Simulation summary

Compound; Symmetry; Case; Method; Remark; Result; measured
KSrCO₃F; P6̄m2; -2% biaxial strain parallel to (0001); DFT-PBEsol; -; "lattice constant a 5.133 Å; lattice constant c 4.730 Å; density 3.165 g/cm³; mean distance to the nearest neighbour 1.830 Å; shortest distance from F to its first shell of neighbours 2.365 Å; longest distance from F to its first shell of neighbours 2.365 Å"; unstrained KSrCO3F (P-6m2): a = 5.26, c = 4.696 Å
Eu₂AgAuAs₂; P6̄m2; ε_[11̄00] = +2%, uniaxial; DFT-PBEsol; -; net moment 2.33 μB per atom; -
SrCaSn2O6; P4/mmm; -; DFT-r2SCAN; -; calculated band gap 2.36 eV; -
CoAg6Al; P4/mmm; +0.75% biaxial strain in the (001) plane; DFT-PBEsol; -; "lattice constant a 4.015 Å; lattice constant c 7.804 Å; density 9.679 g/cm³; mean distance to the nearest neighbour 2.787 Å; shortest distance from Al to its first shell of neighbours 2.824 Å; longest distance from Al to its first shell of neighbours 2.839 Å"; -
Ba₂ZnO₃; P3̄m1; -; rigid-ion Morse (force field); doubtful: it relaxed to a cell whose proportions differ from the given one's by over 8%; "elastic constant C11 24.17 GPa; elastic constant C12 119.8 GPa; elastic constant C13 54.48 GPa; elastic constant C33 155.3 GPa; elastic constant C44 45.38 GPa"; -
CaFeNiSi₂; C2; -; DFT-HSE06; doubtful: it includes the strain energy of another functional's geometry; energy of formation -0.28 eV per atom; -
InMo; P4/nmm; -; DFT-HSE06; -; calculated band gap 0.00 eV; -
CsCl-type IrAl; -; ε_[001] = -0.75%, uniaxial; DFT-PBEsol; doubtful: the average over energy may be far from the value at the Fermi level itself, and can even change the other way; density of states within about 0.2 eV of the Fermi level 0.332 states/eV per atom; -
TiTaO₄; I4₁/a; under 20 GPa; DFT-r2SCAN; -; net moment 0.17 μB per atom; -
V₂WSi₆; C222; -; DFT-HSE06; -; lowest optical phonon at the zone centre (negative if imaginary) 170.6 cm⁻¹; -
LiH₄PCO₃; P2₁/c; ε_[010] = -2.4%, uniaxial; r²SCAN+D3(BJ); -; volume 9.5 Å³ per atom; unstrained LiH4PCO3 (P21/c): volume 9.95 Å³/atom (85 K, diffraction)
Al₂STe₂; Imm2; -; DFT (LDA); -; hole mass (harmonic mean over directions) 0.467 m_e; -